First-principles data

Au2TiSe3 in Imm2; MS2; cell volume per atom 24 A^3/atom
ordered Zr₀.₅Ti₀.₅ in P-3m1, #164, superlattice period 2 + 2; HSE06; mean density of states in a window of roughly ±0.4 eV centred on E_F 0.714 states/eV per atom
Li2GaBO4 in I-4; MACE-MPA-0 (machine-learned potential); cell volume per atom 9 A^3/atom
AgSn in I41/amd; PET-OMat-S (machine-learned potential); cell volume per atom 22 A^3/atom
HfTe in P-6m2; MS-PBEl; cell volume per atom 23 A^3/atom
Y3FeSb in Pm-3m; optB88-vdW (remark: without LO-TO splitting); ω_max(Γ) 174 cm^-1
PbCdSn2Te4 in P2/m; PET-OMat-S (machine-learned potential); bulk modulus K 41 GPa
Pb₃SnS₄ in C2/m, #12; r2SCAN; cell volume per atom 26 A^3/atom
ScPS₂Se₂ in C2, #5; HSE06; calculated minimum direct band gap 1.910 eV; hole conductivity effective mass (directional harmonic mean) 1.165 m_0
PbNb₂O₆ in C2/m, #12, -1.5% (001) biaxial strain; HSE06; unit cell dimension a 9.858 Å; lattice constant b 3.796 Å; c-axis length 7.643 Å; theoretical density 6.168 g cm⁻³; mean nearest-neighbour (NN) spacing 1.929 Å; min. Pb–1NN distance 2.540 Å [expt.: unstrained PbNb2O6 (phase not stated): density = 6.6 g/cm³ (298 K)]
LiAg₂AlF₆ in Fm-3m, #225; r2SCAN; calculated minimum direct band gap 3.159 eV
Ba₄PN in P2/m, #10; PBEsol; bulk modulus K 16 GPa
In5Ge in Cmmm, on the lattice of In5Sn; PBEsol (remark: doubtful: a control may not isolate what it is meant to, or may not be quite as described); direction-averaged Drude plasma frequency 8.248 eV; direction-averaged ρλ 8.780 10⁻¹⁶ Ω m²
TiMoGeC₃ in P3m1, #156, +0.8% (0001) biaxial strain; r2SCAN; cell volume per atom 13 A^3/atom
B19 MoRh; MS-PBEl; mean density of states in a window of roughly ±0.2 eV centred on E_F 0.753 states/eV per atom; mean Fermi speed 5.275 10⁵ m/s
Fr₂PI₅ in I4mm, #107; PBEsol; θ_D from elastic constants 92.44 K
NiO in R-3m, #166, uniaxial strain ε = -2% along [1-100]; PBEsol+SOC; magnetic moment per atom 0.0 μ_B/atom
ZrSbSe in Immm, #71; r2SCAN; unit cell dimension a 3.818 Å; lattice constant b 5.650 Å; c-axis length 13.12 Å; theoretical density 6.851 g cm⁻³; mean nearest-neighbour (NN) spacing 2.736 Å
CdBe3S3Se in Pmm2; r2SCAN; ε_s 8
ordered Hf₀.₇₅Ti₀.₂₅C in Cmmm, #65; MACE-MPA-0 (machine-learned potential) (remark: without LO-TO splitting); ω_max(Γ) 729 cm^-1
Ca₄AsS₂Cl in I4/mmm, #139; vdW-DF; hole conductivity effective mass (directional harmonic mean) 0.582 m_0
ordered Ga₀.₅Al₀.₅P in P-4m2, #115, at 6 gigapascals; r2SCAN; unit cell dimension a 3.789 Å; c-axis length 5.350 Å; theoretical density 3.430 g cm⁻³; mean nearest-neighbour (NN) spacing 2.319 Å; min. Ga–1NN distance 2.320 Å; longest Ga–neighbour distance in the first coordination sphere 2.320 Å
4H-ZnS, uniaxial strain ε = +2.4% along [11-20]; LDA; cell volume per atom 19 A^3/atom [expt.: unstrained ZnS (4-layer polytype, P63mc): volume = 19.81 Å³/atom (diffraction)]
BaCuGaSn2 in I4mm, on the lattice of BaPtGaSn2; r2SCAN; room-temperature resistivity 17 micro-ohm cm
Al₃AsSb₂ in P6₃mc, #186; vdW-DF3-opt1 (remark: doubtful: it includes the strain energy of another functional's geometry); formation enthalpy -0.3 eV per atom
B3As2Sb in Imm2, +1.5% uniaxial strain along [010]; r2SCAN; cell volume per atom 15 A^3/atom
Sr₂TiSnO₆ in I4/m, #87; PET-OMat-S (machine-learned potential); cell volume per atom 13 A^3/atom
ordered TiIn₀.₅Ga₀.₅ in P4/mmm, #123; optB86b-vdW; lowest zone-center optical phonon frequency (negative if imaginary) 101.2 cm^-1
Hf₂MoFe in Fm-3m, #225; PBEsol+SOC; mean density of states in a window of roughly ±0.2 eV centred on E_F 1.226 states/eV per atom
MnPd₃O₆ in Cmmm, #65; MACE-MPA-0 (machine-learned potential); bulk modulus K 165 GPa
LiN₃ in I4/mcm, #140; optPBE-vdW; lowest zone-center optical phonon frequency (negative if imaginary) -114.7 cm^-1
AgCuZnSiSe₄ in I-4, #82; r2SCAN; formation enthalpy -0.5 eV per atom